DFT results

formula & space group & case & functional & remark & result & experiment \\
\hline
ordered Hf$_{0.5}$Zr$_{1.5}$C & P$\bar{3}$m1, no. 164 & - & r2SCAN & - & lattice constant a 6.632 Å; lattice parameter c 5.417 Å & - \\
Ca$_{5}$LaN$_{4}$ & C2/m, no. 12 & - & r2SCAN & - & lattice constant a 15.61 Å; b lattice parameter 3.635 Å; lattice parameter c 7.394 Å; density ρ 3.198 g/cm3; average nearest-neighbor distance 2.437 Å; interaxial angle β in the conventional cell 101.9 ° & - \\
rock-salt CaO & - & - & HSE06 & - & lattice constant a 4.798 Å & a = 4.8 Å (cF8) \\
La12AgAl3 & P4/mmm & Ge substituting for Al (site 2 of 2), 1 in 6 & r2SCAN & - & lattice constant a 4.968 Å; lattice parameter c 19.94 Å; average distance from the dopant site to its 12 nearest neighbors 3.477 Å; ΔV/V (per-atom volumes) -0.747 % & - \\
Ir$_{4}$Co & - & film, in (0001) orientation,, approx. thickness: 11 Å, orientation: {111} (parent cubic basis) & PBEsol & - & lattice constant a 2.683 Å; average nearest-neighbor distance 2.609 Å; z$_{max}$ − z$_{min}$ of the atomic positions 8.457 Å & - \\
VMo$_{2}$S$_{4}$ & P$\bar{1}$, no. 2 & chromium substitutional on molybdenum ($\mathrm{Cr_{Mo}}$), 1 out of 8 & PBEsol & - & lattice constant a 3.145 Å; b lattice parameter 5.926 Å; lattice parameter c 6.473 Å; average distance from the dopant site to its 6 nearest neighbors 2.378 Å; ΔV/V (per-atom volumes) -0.694 % & - \\
TaW$_{3}$GeSi$_{7}$ & P4mm, no. 99 & - & r2SCAN & - & lattice constant a 4.580 Å; lattice parameter c 7.934 Å & - \\
Ge$_{3}$AsO$_{4}$F$_{3}$ & R3, no. 146 & - & r2SCAN+rVV10 & - & lattice constant a 11.51 Å; lattice parameter c 4.590 Å; density ρ 3.913 g/cm3; average nearest-neighbor distance 1.800 Å; average distance d$_{avg}$ from As to the 3 nearest atoms 1.695 Å & - \\
La$_{2}$CoPt$_{3}$Ge$_{4}$ & C222, no. 21 & gold substitutional on platinum ($\mathrm{Au_{Pt}}$) (4-fold site), 1 out of 9 & PBEsol & - & lattice constant a 6.078 Å; b lattice parameter 6.088 Å; lattice parameter c 10.08 Å; average distance from the dopant site to its 4 nearest neighbors 2.539 Å; ΔV/V (per-atom volumes) 0.625 % & - \\
Sc5As4Se & I4/m & - & r2SCAN & - & lattice constant a 8.653 Å; lattice parameter c 5.471 Å; density ρ 4.893 g/cm3; average nearest-neighbor distance 2.701 Å; average distance d$_{avg}$ from As to the 6 nearest atoms 2.727 Å & - \\
InGa$_{4}$AlSb$_{6}$ & P2, no. 3 & phosphorus substitutional on antimony ($\mathrm{P_{Sb}}$) (next to 1 Al, 2 Ga and 1 In), 1 out of 24 & r2SCAN & - & lattice constant a 6.176 Å; b lattice parameter 6.178 Å; lattice parameter c 9.774 Å; average distance from the dopant site to its 4 nearest neighbors 2.475 Å; ΔV/V (per-atom volumes) -1.407 % & - \\
Zr2CuS4 & I41/amd & - & r2SCAN & - & lattice constant a 7.356 Å; lattice parameter c 10.40 Å & - \\
NbRuSi & P$\bar{6}$2m, no. 189 & - & r2SCAN & - & lattice constant a 6.371 Å; lattice parameter c 3.764 Å; density ρ 8.362 g/cm3; average nearest-neighbor distance 2.524 Å; average distance d$_{avg}$ from Ru to the 12 nearest atoms 2.742 Å & - \\
WIrRh & - & film, in (010) orientation,, approximately 9 Å thick, indexed in the unit cell of the ordered structure & PBEsol & - & lattice constant a 4.758 Å; b lattice parameter 4.771 Å; average nearest-neighbor distance 2.605 Å; z$_{max}$ − z$_{min}$ of the atomic positions 6.456 Å & - \\
AuGa$_{5}$Te$_{8}$ & C2, no. 5 & bromine substitutional on tellurium ($\mathrm{Br_{Te}}$) (site 2 of 4), 1 out of 16 & r2SCAN & - & lattice constant a 8.768 Å; b lattice parameter 11.75 Å; lattice parameter c 8.605 Å; average distance from the dopant site to its 3 nearest neighbors 2.856 Å; ΔV/V (per-atom volumes) 1.391 % & - \\
Mg$_{2}$Ge$_{2}$PAs$_{3}$ & C2, no. 5 & selenium substitutional on arsenic ($\mathrm{Se_{As}}$) (site 1 of 2), 1 out of 12 & r2SCAN & - & lattice constant a 12.43 Å; b lattice parameter 5.880 Å; lattice parameter c 5.916 Å; average distance from the dopant site to its 4 nearest neighbors 2.613 Å; ΔV/V (per-atom volumes) 0.678 % & - \\
HfZr2S4Se2 & P-3m1 & Br substituting for Se, 1 in 8 & r2SCAN+D3(BJ) & - & lattice constant a 3.686 Å; lattice parameter c 17.98 Å; average distance from the dopant site to its 3 nearest neighbors 2.793 Å; ΔV/V (per-atom volumes) -0.100 % & - \\
Zr$_{5}$Te$_{4}$ & I4/m, no. 87 & - & r2SCAN & - & lattice constant a 10.86 Å; lattice parameter c 3.880 Å & a = 10.766, c = 3.842 Å (293 K, diffraction) \\
Pd$_{2}$AuSi$_{4}$ & R$\bar{3}$m, no. 166 & - & r2SCAN & - & lattice constant a 3.882 Å; lattice parameter c 26.32 Å & - \\
Hf$_{2}$Si & I4/mcm, no. 140 & cadmium substitutional on silicon ($\mathrm{Cd_{Si}}$), 12.5% Cd doping & r2SCAN & - & lattice constant a 6.604 Å; lattice parameter c 5.212 Å; average distance from the dopant site to its 10 nearest neighbors 2.836 Å; ΔV/V (per-atom volumes) 2.241 % & - \\
MoCo$_{3}$Al$_{2}$ & P4/mmm, no. 123 & - & r2SCAN & - & lattice constant a 2.736 Å; lattice parameter c 9.375 Å & - \\
Ti$_{4}$Pt$_{3}$ & R$\bar{3}$, no. 148 & manganese substitutional on titanium ($\mathrm{Mn_{Ti}}$) (site 2 of 3), 1 out of 16 & r2SCAN & doubtful: the cells may be in different spin or electronic states, so their differences needn't come from the stated change & lattice constant a 11.98 Å; lattice parameter c 5.377 Å; average distance from the dopant site to its 14 nearest neighbors 2.899 Å; ΔV/V (per-atom volumes) 0.335 % & - \\
MgAl$_{2}$O$_{4}$ & I4$_{1}$/amd, no. 141 & chromium substitutional on magnesium ($\mathrm{Cr_{Mg}}$), 1 out of 4 & r2SCAN & - & lattice constant a 5.712 Å; lattice parameter c 8.172 Å; average distance from the dopant site to its 4 nearest neighbors 1.998 Å; ΔV/V (per-atom volumes) 1.157 % & - \\
Bi$_{2}$O$_{2}$Te & I4/mmm, no. 139 & - & r2SCAN & - & lattice constant a 3.992 Å; lattice parameter c 12.80 Å; density ρ 9.406 g/cm3; average nearest-neighbor distance 2.564 Å; average distance d$_{avg}$ from O to the 4 nearest atoms 2.345 Å & a = 3.98, c = 12.7 Å (tetragonal layered) \\
MgInBi & F$\bar{4}$3m, no. 216 & - & r2SCAN & - & lattice constant a 7.057 Å; density ρ 6.579 g/cm3; average nearest-neighbor distance 3.056 Å; shortest nearest-neighbor distance 3.056 Å & - \\
TiNbMoZn & P4mm, no. 99 & - & r2SCAN & - & lattice constant a 3.261 Å; lattice parameter c 6.025 Å; density ρ 7.827 g/cm3; average nearest-neighbor distance 2.735 Å; shortest nearest-neighbor distance 2.727 Å & - \\
Cr$_{4}$InGeC$_{2}$ & P$\bar{6}$m2, no. 187 & - & r2SCAN & - & lattice constant a 2.940 Å; lattice parameter c 12.46 Å & - \\
gamma-InSe & R3m, no. 160 & iridium substitutional on selenium ($\mathrm{Ir_{Se}}$) (site 1 of 2), 7.14% Ir doping & r2SCAN+D3(BJ) & - & lattice constant a 4.057 Å; lattice parameter c 23.48 Å; average distance from the dopant site to its 3 nearest neighbors 2.609 Å; ΔV/V (per-atom volumes) -5.635 % & - \\
W$_{3}$Al$_{8}$ & - & film, in (100) orientation,, thickness ≈ 13 Å, indexed as {320} in the underlying tetragonal cell & PBEsol & - & lattice constant a 3.659 Å; b lattice parameter 10.02 Å; average nearest-neighbor distance 2.634 Å; z$_{max}$ − z$_{min}$ of the atomic positions 12.93 Å & - \\
LiIO$_{3}$ & P3, no. 143 & lead substitutional on lithium ($\mathrm{Pb_{Li}}$), 1 out of 6 & r2SCAN & - & lattice constant a 5.592 Å; lattice parameter c 5.452 Å; average distance from the dopant site to its 6 nearest neighbors 2.471 Å; ΔV/V (per-atom volumes) 12.19 % & - \\
Ta$_{3}$TiC$_{2}$Sn$_{2}$ & P3m1, no. 156 & - & r2SCAN & - & lattice constant a 3.239 Å; lattice parameter c 13.64 Å & - \\
GaSF & - & sheet & r2SCAN & - & lattice constant a 3.630 Å; z$_{max}$ − z$_{min}$ of the atomic positions 2.699 Å & - \\